Calculated properties

At the r2SCAN meta-GGA level, orthorhombic Ni2Ir in Cmcm, orthorhombic shows a maximum local magnetic moment of 0.82 μ_B, a magnetization of 0.65 T, an unsigned degree of spin polarisation at EF of 39 % and an energy by which FM order is favored over the best competing order of 5 meV per magnetic atom.

At the perturbation theory (r2SCAN) level, cubic La3Cu3Sb4 in I-43d, cubic shows a high-frequency dielectric constant ε∞ used in the AMSET calculation of 21.7.

According to Boltzmann equation in r2SCAN, hexagonal La3MnFeS7 in P63, hexagonal (remark: without scattering by spins) has a maximum-to-minimum directional phonon thermal conductivity ratio at 300 K from the r²SCAN functional of 1.35, a minimum over directions of the r2SCAN lattice thermal conductivity (LTC) at 300 K of 1.48 W/m-K and a BTE-calculated mean phonon thermal conductivity κph at 300 K using the r²SCAN functional of 1.66 W/m-K.

According to r2SCAN meta-GGA, beta-iron monoboride in Pnma, orthorhombic has a volume of 8.1 Å³/atom. In the lab, it shows a volume of 8.23 Å³/atom (300 K, diffraction).